Computed values

tetragonal Fe₂B, at 8 GPa
functional: r2SCAN
volume: 8.9 Å³/atom
measured: Fe2B (I4/mcm) at ambient pressure: volume 9.24 Å³/atom (diffraction)

SrNi2Al9 (space group P6/mmm)
functional: TM
volume: 17.2 Å³/atom

Al₅Ga (space group P6̄m2, hexagonal)
functional: PBEsol
mean density of states in a window of roughly ±0.2 eV centred on E_F: 0.374 states/eV per atom
intraband plasma frequency ω_p (isotropic average): 11.85 eV
ab-plane unscreened plasma frequency: 11.42 eV
ħω_p,c: 12.68 eV
⟨ρλ⟩ (orientational average): 5.242 10⁻¹⁶ Ω m²
basal-plane ρλ: 5.592 10⁻¹⁶ Ω m²

MgTe (space group F-43m), +2.4% uniaxial strain along [001], other dimensions held
functional: PBEsol
strain energy per atom: 2.705 meV atom⁻¹
uniaxial stress (+ tensile, − compressive): 1.079 GPa